Within CAM-B3LYP, monoclinic C3H3BrN2O3 (P21/m, #11) is found to have a calculated Eg of 7.30 eV. Within GGA-PBEsol, Pt2CoPdNi4Si4 (Pmm2) is found to have a calculated Eg of 0.00 eV. Within revTPSS, triclinic ordered AgAl0.5In0.5S0.5Te1.5 (P1, #1) is found to have a calculated Eg of 0.86 eV. tetragonal Co4Rh (I4/m, #87) (8 GPa) was studied in GGA-PBEsol, where its calculated Eg equals 0.00 eV. Within HISS, triclinic C6H16O14 (P-1, #2) (under biaxial strain of -1.5% in the (001) plane) is found to have a calculated Eg of 7.77 eV. Within HISS, monoclinic HgI2 (mercury diiodide) (C2/m, #12) (using the CdI2 cell parameters) is found to have a calculated Eg of 2.08 eV. As measured, unstrained HgI2 (red tetragonal, P42/nmc) has a band gap of 2.1 eV (300 K). tetragonal Cu2CdHfSe4 (I-42m, #121) (uniaxial [001] strain of +1%) was studied in DD-RSH-CAM, where its calculated Eg equals 2.37 eV. Within r²SCAN, tetragonal TiTe3 (titanium tritelluride) (P4/mmm, #123) (using the SnTe3 cell parameters) is found to have a calculated Eg of 0.00 eV. Within GW (G0W0 from HSE06), tetragonal LiIn3Sb2Te2 (P-4m2, #115) is found to have a calculated Eg of 1.15 eV. monoclinic Y3Sc2SiTe5 (C2/m, #12) (under biaxial strain of +0.8% in the (010) plane) was studied in N12, where its calculated Eg equals 0.00 eV. C3H5P3O8 (Cmc21) was studied in HISS, where its calculated Eg equals 7.39 eV. BaAg2ZnSb (Imm2) was studied in HISS, where its calculated Eg equals 0.00 eV. cubic HfSiO4 (hafnium(IV) silicate) (F-43m, #216) was studied in evGW0@r2SCAN, where its calculated Eg equals 7.43 eV. In the lab, HfSiO4 (amorphous) shows a band gap of 6.0 eV. Within PBE0-1/3, trigonal ordered In0.5Ga0.5P0.5Sb0.5 (P3m1, #156) is found to have a calculated Eg of 1.81 eV. Within optPBE-vdW, monoclinic cobalt monogermanide is found to have a calculated Eg of 0.00 eV. In experiments on CoGe (P213), the band gap is 0 eV (metallic, no gap). Bi3SbSeTe5 (Pm) (+1% biaxial strain in the (001) plane) was studied in HSE06+D3, where its calculated Eg equals 0.51 eV.